With r²SCANh, we obtain for Li$_{5}$InS$_{4}$ (space group P2$_{1}$/m, #11) an atomic volume of 18 Å3/atom.
With DFT-r2SCAN, we obtain for PbMnO(BO$_{3}$) (space group Pnma, #62) an atomic volume of 12 Å3/atom. When it is measured, the volume is 12.16 Å³/atom (diffraction).
With DFT-r2SCAN, we obtain for ScMoB$_{4}$ (space group Immm, #71) an atomic volume of 9 Å3/atom.
Calculations on Sr$_{7}$TiN$_{6}$ (space group Pbcn, #60) with DFT-r2SCAN yield an atomic volume of 19 Å3/atom.
With DFT-r2SCAN, we obtain for Pt$_{5}$ZnP (space group P4/mmm, #123) an atomic volume of 15 Å3/atom.
With r²SCAN+rVV10, we obtain for CuAlSeS (space group Cc) an atomic volume of 20 Å3/atom.
With DFT-HSE06, we obtain for LiBiSi$_{2}$O$_{6}$ (space group C2/c, #15) an atomic volume of 12 Å3/atom.
With DFT-r2SCAN, we obtain for Y$_{2}$Ag$_{3}$ (space group I4/mmm, #139) an atomic volume of 22 Å3/atom.
With r²SCAN+U, we obtain for ZnMnTi₂O₆ (space group R3) an atomic volume of 11 Å3/atom.
Calculations on RbHf2Se6 (space group Immm) with r²SCAN+rVV10 yield an atomic volume of 25 Å3/atom.
With DFT-r2SCAN, we obtain for Ac$_{4}$N$_{3}$ (space group R-3m, #166) an atomic volume of 25 Å3/atom.
Calculations on In$_{2}$BiAs (space group I-42d, #122) with r²SCAN+rVV10 yield an atomic volume of 33 Å3/atom.
With DFT-HSE06, we obtain for Sc3MoN4 (space group P-1) an atomic volume of 11 Å3/atom.
With r²SCAN+rVV10, we obtain for Sc$_{3}$Cu$_{4}$Si$_{4}$ (space group Immm, #71) an atomic volume of 15 Å3/atom.
Calculations on AlSiTe$_{3}$ (space group P-31m, #162) with HSE06+D3 yield an atomic volume of 27 Å3/atom.
With DFT-r2SCAN, we obtain for In$_{2}$TeSe (space group P-6m2, #187) an atomic volume of 34 Å3/atom.
Calculations on K2NaBP2 (space group C2/m) with DFT-HSE06 yield an atomic volume of 27 Å3/atom. Experiment gives it a volume of 27.16 Å³/atom (diffraction).
Calculations on La$_{3}$AlO (space group Pm-3m, #221) with r²SCAN+rVV10 yield an atomic volume of 25 Å3/atom.
With DFT-r2SCAN, we obtain for Ga4SnO7 (space group Pmn21) an atomic volume of 15 Å3/atom.
Calculations on Ta2V2AuC3 (space group P63/mmc) with DFT-r2SCAN yield an atomic volume of 12 Å3/atom.
With r²SCAN+rVV10, we obtain for Nb$_{8}$Mo (space group Fmmm, #69) an atomic volume of 18 Å3/atom.
With DFT-r2SCAN, we obtain for Sr4TlSn3 (space group Pmm2) an atomic volume of 35 Å3/atom.
Calculations on Ti$_{5}$ON$_{4}$ (space group Immm, #71) with DFT-r2SCAN yield an atomic volume of 10 Å3/atom.
With DFT-r2SCAN, we obtain for Co$_{2}$MnPb (space group Fm-3m, #225) an atomic volume of 14 Å3/atom.